DFT-PBEsol run on ordered W₀.₇₅Mo₀.₂₅Ge₀.₅Si₁.₅ (Pm), +3% uniaxial strain along [010] finished: density of states within about 0.4 eV of the Fermi level = 0.161 states/eV per atom, energy relative to the unstrained cell = 15.77 meV/atom, uniaxial stress, positive in tension = 12.06 GPa
DFT-HSE06 run on Sn₃CGe₂ (P4̄m2), +0.75% uniaxial strain along [001] finished: density of states within about 0.4 eV of the Fermi level = 0.078 states/eV per atom
DFT (LDA) run on HfSnPt2S8 (P2/m) finished: density of states within about 0.4 eV of the Fermi level = 0.229 states/eV per atom
DFT-r2SCAN run on MnFe2Ni8 (C2/m), +1.2% uniaxial strain along [100] finished: density of states within about 0.4 eV of the Fermi level = 0.748 states/eV per atom, spin polarisation near the Fermi level = -60.28 %, largest spin moment on one atom = 3.556 μB
DFT-HSE06 run on Fe3Pt12Al (P4/mmm) (remark: not the ground state) finished: density of states within about 0.4 eV of the Fermi level = 0.359 states/eV per atom, spin polarisation near the Fermi level = -2.74 %, largest spin moment on one atom = 3.842 μB
optB86b-vdW run on Cu3IrIn8 (Pm-3m) (remark: doubtful) finished: density of states within about 0.4 eV of the Fermi level = 0.402 states/eV per atom
DFT-HSE06 run on Fe-Ru-Ga compound FeRuGa (Amm2) finished: density of states within about 0.4 eV of the Fermi level = 0.299 states/eV per atom, spin polarisation near the Fermi level = -3.57 %, largest spin moment on one atom = 3.326 μB
DFT (LDA) run on C₄N₅S₃ (P1̄), at 6 GPa finished: density of states within about 0.4 eV of the Fermi level = 0.139 states/eV per atom
BLYP run on Fe-Sn-Pb compound FeSnPb (Ima2), no spin finished: density of states within about 0.4 eV of the Fermi level = 1.308 states/eV per atom
DFT-HSE06 run on silicon ditelluride (Pa3̄), +1.6% uniaxial strain along [111] finished: density of states within about 0.4 eV of the Fermi level = 0.478 states/eV per atom
DFT (LDA) run on Y₄AsSb₂Se (Cmmm) finished: density of states within about 0.4 eV of the Fermi level = 0.274 states/eV per atom
DFT-r2SCAN run on Mn-Au-Zn compound MnAuZn₆ (P4/mmm), spins alternating (110) planes finished: density of states within about 0.4 eV of the Fermi level = 0.281 states/eV per atom, largest spin moment on one atom = 3.516 μB
MS-B86bl run on Hf-Cu-Pb compound HfCuPb (Pnma) finished: density of states within about 0.4 eV of the Fermi level = 0.523 states/eV per atom
LDA (VWN) run on manganese iridium oxide (MnIr₃O₈) (R3̄m) finished: density of states within about 0.4 eV of the Fermi level = 0.702 states/eV per atom, spin polarisation near the Fermi level = 0.64 %, largest spin moment on one atom = 2.676 μB
DFT-r2SCAN run on SrCaPdNiAs₄ (P1), -0.5% uniaxial strain along [100] finished: density of states within about 0.4 eV of the Fermi level = 0.366 states/eV per atom, energy relative to the unstrained cell = 0.113 meV/atom, uniaxial stress, positive in tension = -0.311 GPa
DFT-HSE06 run on Nb-Co compound NbCo₂ (P6₃/mmc), +1.6% biaxial strain in the (0001) plane (remark: doubtful: the cells may be in different spin or electronic states, so their differences needn't come from the stated change) finished: density of states within about 0.4 eV of the Fermi level = 0.546 states/eV per atom, spin polarisation near the Fermi level = -14.05 %, largest spin moment on one atom = 2.128 μB
WC run on ordered GaSbP₁.₂₅As₀.₇₅ (Pmm2) finished: density of states within about 0.4 eV of the Fermi level = 0.310 states/eV per atom
AM05 run on Mn-Fe-Al compound Mn₂FeAl₅ (Amm2) finished: density of states within about 0.4 eV of the Fermi level = 0.649 states/eV per atom, spin polarisation near the Fermi level = -27.71 %, largest spin moment on one atom = 2.236 μB
DFT-r2SCAN run on Si₅S₆ (C2/m), -0.8% uniaxial strain along [100] finished: density of states within about 0.4 eV of the Fermi level = 0.277 states/eV per atom, energy relative to the unstrained cell = 0.240 meV/atom, uniaxial stress, positive in tension = -0.435 GPa
rVV10 run on Nb2MoReS8 (P3m1) finished: density of states within about 0.4 eV of the Fermi level = 0.529 states/eV per atom, largest spin moment on one atom = 0.140 μB
MS-PBEl run on ZrTaMo2S8 (Pmm2) finished: density of states within about 0.4 eV of the Fermi level = 0.480 states/eV per atom
r2SCAN+SOC run on tantalum titanium silicide (TaTiSi₄) (P2/c) finished: density of states within about 0.4 eV of the Fermi level = 0.270 states/eV per atom
DFT (LDA) run on L10 FePd (P4/mmm), spins up-up-down finished: density of states within about 0.4 eV of the Fermi level = 1.454 states/eV per atom, spin polarisation near the Fermi level = -7.08 %, largest spin moment on one atom = 2.576 μB, energy relative to the parallel start = 163.6 meV per Fe atom [measured: FePd (P4/mmm): ordered moment = 3.01 μB (for Fe, extrapolated from room temperature to 0 K, by neutron diffraction)]
DFT-r2SCAN run on Ta4V6GeSi (P-3m1) finished: density of states within about 0.4 eV of the Fermi level = 1.028 states/eV per atom